Simulation summary

Crystal & Symmetry & Case & Method & Remark & Result & measured \\
\hline
Ag2Ta3 (110) & I4/mmm & 4.7 Å film & r2SCAN & - & surface energy 1.89 J/m² & - \\
rocksalt YN & - & Se replacing N (SeN), 1 in 27 & r2SCAN+D3(BJ) & - & substitution energy 1.39 eV & - \\
InIr2Mg & Fm-3m & neutral Mg-on-In antisite (MgIn), 32-atom cell, from the pure elements & r2SCAN & doubtful & defect formation energy -0.02 eV & - \\
HfTaS2Se2 & Cm & - & HSEsol & - & density of states within about 0.2 eV of the Fermi level 0.293 states/eV per atom & - \\
YSr2SbO6 & R-3 & - & rVV10 & - & mean electron mass 0.40 electron masses & - \\
In3ZnSr & Fmm2 & - & HSE06 & - & density of states within about 0.4 eV of the Fermi level 0.245 states/eV per atom & - \\
ZnHgSSe (110) & P2221 & 4.1 Å film & HSE06 & - & calculated smallest direct gap 2.708 eV & - \\
PtNiHf4Si6 & Fmm2 & - & r2SCAN & - & mean distance from Pt to its 3 nearest neighbours 2.278 Å & - \\
Zr2Er2O7 & C2/m & - & PBEsol & - & lattice constant a 6.897 Å; lattice constant b 9.339 Å; lattice constant c 5.525 Å; density 5.951 g/cm³; mean distance to the nearest neighbour 2.021 Å; β of the conventional cell 99.53 ° & Zr2Er2O7 (fluorite, Fm-3m): density 7.471 g/cm³ (ceramic, theoretical density) \\
CuTi6Te2 & P-62m & - & HSE06 & doubtful: it includes the strain energy of another functional's geometry & energy of formation -0.40 eV per atom & - \\
BiCuBa (110) & I41md & 8.3 Å film & PBEsol & - & electron affinity 3.25 eV & - \\
Ag3PS4 & Pmn21 & Mo replacing P (MoP), 1 in 4 & M08-SO & doubtful & calculated widest gap near the Fermi level 3.729 eV & undoped Ag3PS4 (Pmn21): band gap 2.43 eV (powder, diffuse reflectance) \\
Rh3Ru & Pm-3m & neutral Ru monovacancy (VRu), 32-atom cell & vdW-DF-cx & - & density of states within about 0.4 eV of the Fermi level 1.214 states/eV per atom & - \\
AlSr3O4H & I4/mcm & - & HSE06 & - & calculated widest gap near the Fermi level 6.043 eV; calculated gap between filled and empty levels 6.043 eV & - \\
ordered Hf0.2Zr0.8Zn (110) & P4/mmm & 7.0 Å film & r2SCAN & - & work function 4.17 eV & - \\
ZrPdAs & P63/mmc & neutral Pd-on-Zr antisite (site 2 of 2), 36-atom cell, from the pure elements & PET-MAD-S 1.6 (machine-learned potential) & - & defect formation energy 2.37 eV & - \\
LaIr2 & Fd-3m & - & WC & - & calculated band gap 0.00 eV & band gap 0 eV (a metal, no gap) \\
CuNiF6 (11-20) & R-3 & 4.9 Å film & HSEsol & - & largest spin moment on one atom 2.166 μB & - \\
wolframite-type MgWO4 & P2/c & Si substituting for W, 1 in 4 & vdW-DF & - & net spin moment of the cell 2 μB; largest spin moment on one atom 0.615 μB & - \\
Al3Ag2 (0001) & R-3m & 10.8 Å film & r2SCAN & - & density of states within about 0.2 eV of the Fermi level 0.372 states/eV per atom & - \\
Si3CGe2 & P3m1 & - & r2SCAN & - & lattice constant a 3.654 Å; lattice constant c 9.061 Å & - \\
Sc5GeTe5 & P-1 & Se replacing Te (SeTe) (site 3 of 3), 1 in 15 & r2SCAN & - & lattice constant a 5.782 Å; lattice constant b 7.094 Å; lattice constant c 8.161 Å; mean distance from the doped site to its 5 nearest neighbours 2.826 Å; change in volume per atom -1.188 % & - \\
CsBiN & C2/m & - & PBEsol & - & energy of formation -0.26 eV per atom & - \\
3R-CuYO2 & - & Mn replacing Cu (MnCu), 1 in 7 & LDA & doubtful: it includes the strain energy of another functional's geometry & substitution energy 0.72 eV & - \\
Al2InBAs4 (11-20) & R3m & 9.8 Å film & r2SCAN & - & mean distance to the nearest neighbour 2.312 Å; distance between the film's outermost nuclei 8.807 Å; shortest distance between two atoms 2.033 Å & - \\
PbCa2Br6 & - & Se replacing Br (SeBr) (next to 1 Ca and 2 Pb) in a sheet, 1 in 18 & r2SCAN+rVV10 & doubtful: it includes the strain energy of another functional's geometry & substitution energy 2.62 eV & - \\
Ca2SiO4 (001) & C2/c & 5.9 Å film & r2SCAN+rVV10 & doubtful: it includes the strain energy of another functional's geometry & surface energy 0.88 J/m² & - \\
AgSbSe3 & C2/m & - & PBEsol & - & energy of formation -0.11 eV per atom & - \\
PtZrHfSe6 & Cm & Cr replacing Pt (CrPt), 16.7% Cr & r2SCAN & doubtful: the moment doesn't fit the electron count, so bands are partly filled on this k-mesh & calculated widest gap near the Fermi level 0.739 eV; calculated gap between filled and empty levels 0.000 eV & - \\
Ir2LaSrGe4 (010) & Amm2 & 11.0 Å film & HSE06 & doubtful: it includes the strain energy of another functional's geometry & surface energy 1.22 J/m² & - \\
AsP & P3m1 & - & LDA & doubtful: it relaxed to a cell whose proportions differ from the given one's by over 8% & density of states within about 0.2 eV of the Fermi level 0.196 states/eV per atom; mean Fermi velocity 7.777 10⁵ m/s & - \\
MgNbZn2 & P4/mmm & (110) surface, 8.3 Å film & mBEEF & - & calculated band gap 0.00 eV & - \\